DFT results

With DFT-HSE06, we obtain for CaSn2Cl6 (Amm2) a computed band gap of 3.76 eV.
With DFT-r2SCAN, we obtain for AgCa2YSe4 (Cmmm) a computed band gap of 2.14 eV.
Calculations on beta-Cu2HgI4 (I-42m) with HSEsol yield a computed band gap of 1.88 eV. In experiments on Cu2HgI4 (I-42m), the band gap is 1.96 eV (film, optical measurement).
Calculations on LuAc3Te6 (R-3c) with DFT-HSE06 yield a computed band gap of 1.65 eV.
With DFT-r2SCAN, we obtain for ScPdAgSi2 (I-4m2) (spin-paired calculation) a computed band gap of 0.00 eV.
Calculations on LiSnN (P63mc) (start: r²SCAN) with GW (G0W0 from r2SCAN) yield a computed band gap of 1.74 eV.
With r2SCAN+U, we obtain for Fe3O4 (P41) a computed band gap of 1.06 eV.
Calculations on Ca2Cl3 (P63mc) with DD-r2SCANH yield a computed band gap of 2.42 eV.
Calculations on Cu2CdSiS4 (Pmn21) with DFT-HSE06 yield a computed band gap of 2.38 eV. As measured, Cu2CdSiS4 (Pmn21) has a band gap of 2.52 eV (powder, UV/Vis/NIR diffuse reflectance).
With GW (G0W0 from HSE06), we obtain for LaMoO4Br (Pc) a computed band gap of 4.59 eV.
Calculations on Zn3As2 (P-4m2) with DFT-HSE06 yield a computed band gap of 0.00 eV. As measured, Zn3As2 (α) has a band gap of 0.93 eV (298 K).
Calculations on LiZnI3 (C2221) with r2SCAN+rVV10 yield a computed band gap of 3.67 eV.